DFT results

| compound | space group | case | theory | V/N [Å³/atom] | experiment |
|---|---|---|---|---|---|
| AgCuAl2 | P6_3mc, #186 | - | MACE-MPA-0 (machine-learned potential) | 16 | - |
| TiV2TaSi4 | Pmm2, #25 | - | PET-OMat-S (machine-learned potential) | 14 | - |
| ordered Mg0.5Zn0.5Se | P-4m2, #115 | +2.25% biaxial strain parallel to (001) | WC | 25 | - |
| ZrVNiSi3 | Amm2, #38 | - | r2SCAN | 15 | - |
| Mg2La2Ag3AuAl2 | C2 | - | r2SCAN | 22 | - |
| MgPd3Cu2 | P-3m1, #164 | - | PET-OMat-S (machine-learned potential) | 14 | - |
| BeZnSe2 | R-3m, #166 | - | r2SCAN | 17 | - |
| Sr5Mg | P-6m2, #187 | - | MS1 | 53 | - |
| AgCu2Al | P4/mmm | - | PBEsol | 13 | - |
| ordered Zr1.5Ti1.5C2 | C2, #5 | - | PBEsol | 13 | - |
| Sc2AsPSe8 | C2, #5 | - | HSE06+D3(BJ) | 24 | - |
| CdTe | - | - | PET-OMAD-S+D3(BJ) (machine-learned potential) | 33 | volume 34.01 Å³/atom (diffraction) |